Calculated properties

Q: What does sX-LDA give for SrBe2As2 (I4/mmm)?
A: The calculated smallest direct gap is 1.066 eV.

Q: What does HSE06 hybrid DFT give for zincblende MgTe (biaxially strained by -3% in the (111) plane, cell otherwise fixed)?
A: The calculated smallest direct gap is 3.451 eV.
Measurements on unstrained MgTe (F-43m) find a band gap of 3.5 eV (quoted in the Experimental column of Table 1).

Task: estimate the MVS result for Bi4SeTe5 (C2/m).
Answer: calculated smallest direct gap 0.623 eV

Task: estimate the PBEsol0 result for SnC (P3m1) (biaxially strained by +1.6% in the (0001) plane).
Answer: calculated smallest direct gap 2.034 eV

Q: What does DD-RSH-CAM give for gamma-CsPbI3 (Pnma) (+1% biaxial strain in the (001) plane, other dimensions held)?
A: The calculated smallest direct gap is 3.898 eV.

Task: estimate the revPBE0 result for K2LiP (R3m).
Answer: calculated smallest direct gap 1.242 eV

Q: What does DFT (PBEsol) give for MgZrIrAl (F-43m) (on the lattice of MgZrIrIn)?
A: The calculated smallest direct gap is 1.269 eV.

Q: What does HSE06 hybrid DFT give for TaAsO5 (P4/nmm) (-3.6% uniaxial deformation along [110])?
A: The calculated smallest direct gap is 6.181 eV, the energy relative to the unstrained cell is 8.493 meV/atom and the uniaxial stress, positive in tension is -5.760 GPa.